{"formula": "Al2AsP(010) slab", "sg": "Cm", "case": "7.9 Å thick", "xc": "r²SCAN", "electron affinity (EA) [eV]": 4.24}
{"formula": "Mo2Ta3W", "sg": "Amm2", "case": "neutral Ta-on-Mo antisite defect (Ta(Mo)) (8-fold site), 24-atom supercell, referenced to the pure elements", "xc": "r²SCAN", "E_f [eV]": 0.19}
{"formula": "C3GeSiSn3(11-20) slab", "sg": "R3m", "case": "3.6 Å thick", "xc": "revTPSS", "remark": "doubtful: it includes the strain energy of another functional's geometry", "surface energy γ [J/m^2]": 0.56}
{"formula": "AlGaInSb3(010) slab", "sg": "Imm2", "case": "8.9 Å thick", "xc": "PBE+D3(BJ)", "E_vac − E_VBM [eV]": 4.61}
{"formula": "MgO4Zn3(11-20) slab", "sg": "P3m1", "case": "6.6 Å thick", "xc": "PBEsol+D3(BJ)", "electron affinity (EA) [eV]": 3.99}
{"formula": "Te4TiZr", "sg": "P2/m", "case": "two-dimensional crystal, 3L", "xc": "DFT-LDA", "remark": "doubtful", "electronic density of states near the Fermi level (within about 0.2 eV) [states/eV per atom]": 0.367}
{"formula": "Hg2MgS3(11-20) slab", "sg": "P3m1", "case": "6.2 Å thick", "xc": "PBEsol+D3(BJ)", "remark": "doubtful: it includes the strain energy of another functional's geometry", "surface energy γ [J/m^2]": 0.67}
{"formula": "PdSeTe(010) slab", "sg": "C2/m", "case": "7.9 Å thick", "xc": "RPBE", "workfunction [eV]": 4.74}
{"formula": "Ta3Nb", "sg": "Fm-3m", "xc": "optB88-vdW", "electronic density of states near the Fermi level (within about 0.4 eV) [states/eV per atom]": 1.356}
{"formula": "Al2CoNi(100) slab", "sg": "Pmma", "case": "8.1 Å thick", "xc": "BLYP", "workfunction [eV]": 4.20}
{"formula": "O4TaW", "sg": "Cmmm", "xc": "GGA-PBEsol", "average volume per atom [Å³/atom]": 11.4}
{"formula": "cubic strontium titanate", "sg": "Pm-3m", "xc": "GGA-PBEsol", "theoretical energy gap [eV]": 1.81, "measured": "band gap = 3.25 eV (perovskite, ellipsometry)"}